Task: estimate the r²SCAN0 result for FeAl2O4 (Fd-3m).
Answer: isotropic shear modulus 90.4 GPa, isotropic Young's modulus 238 GPa, isotropic Poisson's ratio 0.319, elastic constant C11 289 GPa, elastic constant C12 185 GPa and elastic constant C13 185 GPa
As measured, it has a shear modulus of 84.5 GPa (hercynite, spinel, single crystal, 298 K), a Poisson's ratio of 0.324 (spinel, 298 K, Hill average from single-crystal constants, ultrasonic pulse), a C11 of 266 GPa (hercynite, spinel, single crystal, 298 K) and a C12 of 182.5 GPa (single crystal, MHz ultrasonics).

Task: estimate the r²SCAN0 result for vanadium(III) oxychloride (VOCl) (Pmmn, no. 59) (on the r2SCAN+U+rVV10 structure).
Answer: calculated least direct gap 4.47 eV
In experiments on it, the band gap is 2.0 eV.

Task: estimate the r²SCAN+rVV10 result for MgAgAs-type ErPdSb.
Answer: lattice constant a 6.490 Å
When it is measured, a = 6.472 Å (single crystal, single-crystal X-ray diffraction).

Q: What does HSEsol give for chalcopyrite CuGaS2 (I-42d)?
A: The volume is 18 Å³/atom.
Experiment gives CuGaS2 (I-42d) a volume of 18.72 Å³/atom (diffraction).

Q: What does HSE06 give for potassium lead chloride (KPb2Cl5) (P2_1/c, no. 14) (remark: it relaxed far from the starting structure)?
A: The calculated band gap is 4.6 eV.
Measurements on it find a band gap of 4.79 eV (monoclinic).

Task: estimate the vdW-DF3-opt2, under hydrostatic pressure result for gadolinium orthoferrite (GdFeO3) (Pnma, no. 62).
Answer: bulk modulus 176 GPa
When GdFeO3 (Pnma) is measured, the bulk modulus is 182 GPa (GdFeO3-type perovskite, isothermal, from high-pressure compression).

Q: What does HSE06+D3 give for nickel chromite (NiCr2O4) (Fd-3m, no. 227) (remark: D3 may have made this false)?
A: The spin moment of Ni is 1.68 μB and the spin moment of Cr is 2.43 μB.
In the lab, NiCr2O4 (Fddd) shows an ordered moment of 1.83 μB (for Ni, 2 K, neutron powder diffraction) and an ordered moment of 1.49 μB (for Cr, 2 K, neutron powder diffraction).

Q: What does r²SCAN give for Al5 Co2 (P6_3/mmc, no. 194)?
A: The spin moment of Co is 0.00 μB.

Q: What does revPBE give for As1 Rb3 S11 Ta2 (Cc, no. 9) (remark: it relaxed far from the starting structure)?
A: The calculated band gap is 1.9 eV.
Experiment gives As1 Rb3 S11 Ta2 (Cc) an optical gap of 2.21 eV (powder, electronic absorption spectroscopy).

Q: What does G0W0 from HSE06 give for normal spinel magnesium aluminate (on the r2SCAN structure)?
A: The calculated band gap is 9.1 eV.

Q: What does GGA-PBEsol give for tetragonal platinum(II) sulfide?
A: The volume is 18 Å³/atom.
In the lab, PtS (P42/mmc) shows a volume of 18.36 Å³/atom (diffraction).

Task: estimate the B3LYP result for cassiterite (tin dioxide).
Answer: electronic permittivity 4.02
As measured, it has an electronic permittivity of 4 (rutile).